Computed values

At the HSE06@PBE level, potassium tellurite (K2TeO3) [No. 147] (biaxial ε_∥ = -3%, (0001) plane) shows a calculated E_g^dir of 4.936 eV. According to HSE06, Hf2ZrSSe5 [P3m1] (-0.8% biaxial strain in the (0001) plane) has a calculated E_g^dir of 1.625 eV. According to WC, a two-dimensional crystal of Ge2SSe (+4% in-plane biaxial strain) has a calculated E_g^dir of 1.408 eV. At the HSE06 level, La2LuTaO7 [No. 65] shows a calculated E_g^dir of 4.413 eV. At the GW (G₀W₀@PBE) level, arsenic(III) sulfide (As2S3) [No. 166] shows a calculated E_g^dir of 0.972 eV. When As2S3 (phase not stated) is measured, the smallest direct gap is 2.9 eV (single crystal, optical absorption and reflectivity). According to HSE06@PBE, aluminum antimonate (AlSbO4) [No. 20] (at p = 1.5 GPa) has a calculated E_g^dir of 4.401 eV. At the PBE level, Al4P3As [P-4m2] (+2.25% biaxial strain in the (001) plane, other dimensions held) shows a calculated E_g^dir of 1.520 eV. At the GW (G₀W₀@PBE) level, rutile germania (at p = 9 GPa) shows a calculated E_g^dir of 4.238 eV. In experiments on GeO2 (rutile, P42/mnm) at ambient pressure, the band gap is 4.68 eV (10 K, optical absorption). According to HSE06@PBE, zinc-blende ZnS [No. 216] (biaxial ε_∥ = +0.5%, (111) plane) has a calculated E_g^dir of 3.345 eV. Experiment gives unstrained ZnS (sphalerite, F-43m) a band gap of 3.6 eV. According to PBE0, H4NF [P63mc] has a calculated E_g^dir of 8.952 eV. At the GW (G₀W₀@PBE) level, SnSi7 [P-43m] shows a calculated E_g^dir of 0.635 eV. At the SCAN level, ferroelectric LN shows a calculated E_g^dir of 4.049 eV. Experimentally, it has a smallest direct gap of 3.8 eV (single crystal, optical absorption). At the PBE0@PBE level, willemite-II silicon nitride shows a calculated E_g^dir of 6.377 eV. Experiment gives Si3N4 (c (cubic), Fd-3m) a band gap of 4.8 eV. According to PBEsol, MgZn3O4 [No. 121] ((001)-plane biaxial strain: +1.5%, cell clamped out of plane) has a calculated E_g^dir of 1.108 eV. Measurements on Mg0.25Zn0.75O (alloy, wurtzite, P63mc) find a band gap of 3.8 eV (film, 300 K, optical absorption). At the B3LYP level, Ge2HfN4 [Cc] (+1% biaxial strain in the (100) plane) shows a calculated E_g^dir of 3.112 eV. At the PBE level, CsLiTa2O6 [R3m] shows a calculated E_g^dir of 2.938 eV. According to GW (G₀W₀@LDA), wurtzite GaP [P63mc] has a calculated E_g^dir of 2.095 eV. Experiment gives GaP (P63mc) a band gap of 2.19 eV (nanostructure, film, 10 K, photoluminescence excitation). At the GW (G₀W₀@LDA) level, CsPbClBr2 [No. 123] shows a calculated E_g^dir of 2.951 eV. Experimentally, CsPbClBr2 (alloy, Pnma) has a band gap of 2.59 eV. According to rev-vdW-DF2, lead(II) sulfide (PbS) [No. 63] (remark: doubtful) has a calculated E_g^dir of 1.067 eV. In experiments on PbS (rocksalt, Fm-3m), the smallest direct gap is 0.41 eV (300 K). At the LDA level, zinc telluride (ZnTe) [No. 160] shows a calculated E_g^dir of 1.303 eV. As measured, ZnTe (F-43m) has a band gap of 2.3 eV (bulk). According to LDA, a sheet of MoSSe has a calculated E_g^dir of 1.749 eV. According to HSE06@PBE, TlAg3Se2 [No. 12] (biaxial ε_∥ = -1.6%, (001) plane) has a calculated E_g^dir of 1.176 eV. At the HSE06@PBE level, RbGeI3 [Pm-3m] (at 0.5 GPa) shows a calculated E_g^dir of 1.033 eV. At the r²SCAN level, Mg3As2 [Pn-3m] (+2.4% biaxial strain in the (001) plane, other dimensions held) shows a calculated E_g^dir of 1.047 eV. Measurements on unstrained Mg3As2 (cubic, Ia-3) find a band gap of 2.6 eV.